Simulation summary

trigonal titanium tantalum indium carbide Ti3TaIn2C2 (space group P3m1) by r²SCAN+D3(BJ)-ATM+SOC -> formation energy from the elements -0.78 eV per atom
Zr3V3SiAs2 (space group P-62m) by DFT-HSE06 -> calculated E_gap 0.00 eV
BaMg2O3 (space group Immm), +1.6% biaxial strain in the (100) plane by PET-OMat-S (machine-learned potential) -> average lattice thermal conductivity at room temperature 7.023 W/m·K, Tr(κ_L)/3 at room temperature with zero isotopic mass variance 7.122 W/m·K
orthorhombic Cd2SSe (space group Pmc21) by DFT-r2SCAN -> formation energy from the elements -0.79 eV per atom
trigonal Mo3SnS6Se2 (space group P3m1) by HISS+SOC (remark: doubtful) -> calculated direct band gap 1.349 eV
Ca2Rh3As (space group R-3m), +1% biaxial strain in the (0001) plane by DFT-r2SCAN -> electronic DOS in a window of about ±0.2 eV centered on the Fermi energy 0.493 states/eV per atom, strain energy E_s 2.356 meV atom⁻¹, mean in-plane stress σ_∥ (positive = tensile) 2.070 GPa
orthorhombic V-Ga compound V5Ga (space group Cmmm), constrained to the V5Si lattice by optB86b-vdW -> electronic DOS in a window of about ±0.2 eV centered on the Fermi energy 1.043 states/eV per atom
orthorhombic Pt-Al compound Pt2Al (space group Cmc21) by r²SCAN+rVV10 -> V/N 15.0 Å^3/atom
ZnAl3 (space group Cmmm) by DFT-HSE06 -> frequency of the lowest Γ-point optical mode (negative values denote imaginary frequencies) 89.54 cm-1
hexagonal Ti-Pt-Cu compound TiPtCu (space group P-6m2) by DFT-r2SCAN -> ρ_0λ within the basal plane 8.129 10⁻¹⁶ Ω m², ρ × λ parallel to the c axis 4.655 10⁻¹⁶ Ω m²
cubic Zr-Mo-Pt compound Zr2MoPt (space group Fm-3m) by DFT-PBEsol -> frequency of the lowest Γ-point optical mode (negative values denote imaginary frequencies) 146.6 cm-1, λ_e-ph 0.174, electron mean free path λ (300 K) 15.29 nm
rhombohedral calcium mercury oxide Ca2HgO3 (space group R-3m) by WC -> formation energy from the elements -2.27 eV per atom
tetragonal calcium indium oxide Ca3In2O6 (space group I4/mmm), at 6 GPa by DFT-r2SCAN (remark: without LO-TO splitting) -> highest optical phonon frequency at Γ 728 cm-1
monoclinic yttrium hafnium zirconium antimonide Y4Hf3ZrSb4 (space group C2/m) by DFT-PBEsol -> formation energy from the elements -0.82 eV per atom
trigonal magnesium mercury zinc telluride MgHgZn2Te4 (space group P3m1), under biaxial strain of -1% in the (0001) plane by TASK -> calculated direct band gap 1.548 eV
monoclinic Mn-Pt-Ni compound MnPt2Ni2 (space group C2/m) by DFT-r2SCAN (remark: not the ground state) -> V/N 13.3 Å^3/atom
tetragonal K2SbO3F (space group I4mm) by DFT-PBEsol -> electron effective mass 0.45 m_e
LiNbO3-type MgTiO3 (space group R3c), -1.5% strain along [0001], no Poisson relaxation by DFT-HSE06 -> calculated direct band gap 5.263 eV; vs expt.: unstrained MgTiO3 (R-3): band gap 3.7 eV (298 K)
AuGeAs2 (space group C2/m), at 5 GPa by AM05 -> calculated E_gap 0.00 eV
2H-YCuO2 (space group P63/mmc) by TM -> V/N 15.3 Å^3/atom
cubic Sr-Au compound SrAu2 (space group Fd-3m) by DFT (LDA) -> V/N 21.7 Å^3/atom; vs expt.: SrAu2 (Imma): volume 24.15 Å³/atom (diffraction)
rhombohedral BeCd6SeTe6 (space group R3m) by DFT-PBEsol -> V/N 31.7 Å^3/atom
hexagonal Ba-Pd-Au compound BaPd3Au2 (space group P6/mmm) by DFT-r2SCAN -> V/N 20.5 Å^3/atom
Rb3RhH6 (space group Fm-3m), -0.8% uniaxial strain along [110] by DFT-PBEsol -> strain energy E_s 0.113 meV atom⁻¹, uniaxial stress (tension positive) -0.283 GPa